First-principles data

| compound | symmetry | system | method | remark | result | observed |
|---|---|---|---|---|---|---|
| ordered CdS0.5Se0.5 | Pmmn | - | rMS-RPBEl | doubtful: it includes the strain energy of another functional's geometry | energy of formation -0.40 eV per atom | - |
| Pd8AuSn2 | Immm | (001) surface, 17.9 Å film | rev-vdW-DF2 | doubtful: it includes the strain energy of another functional's geometry | surface energy 1.52 J/m² | - |
| PbCN2 | Pnma | - | r²SCAN+rVV10 | - | lattice constant a 5.543 Å; lattice constant b 3.826 Å; lattice constant c 11.71 Å; density 6.613 g/cm³; mean distance to the nearest neighbour 1.510 Å; mean spacing of the layers 5.854 Å | a = 5.555, b = 3.868, c = 11.754 Å (293 K, powder XRD, on the paper's own axes), density = 6.8 g/cm³ |
| Sc4AgCu | P4/mmm | platinum substituting for copper (Pt_{Cu}), 1 in 4 | HSEsol | - | density of states within about 0.4 eV of the Fermi level 0.702 states/eV per atom; spin polarisation near the Fermi level 6.98 %; net spin moment of the cell 10.73 μB; largest spin moment on one atom 0.490 μB | - |
| LuIr3B2 | P6/mmm | strontium substituting for lutetium (Sr_{Lu}), 1 in 6 | r2SCAN | - | density of states within about 0.4 eV of the Fermi level 0.308 states/eV per atom | - |
| Pt3Ni5 | C2/m | Fe substituting for Ni (next to 9 Ni and 3 Pt), 1 in 15 | PBEsol | - | substitution energy -0.47 eV | - |
| Sr4Ir2CdIn3 | Cm | - | HSE06 | - | density of states within about 0.4 eV of the Fermi level 0.523 states/eV per atom; energy of mixing from Sr2IrCd2 and Sr2IrIn2 in the C2/m structure 13.19 meV/atom | - |
| Mg2Cd2S3Te(11-20) surface | P3m1 | 6.3 Å film | HSE06 | - | calculated smallest direct gap 2.831 eV | - |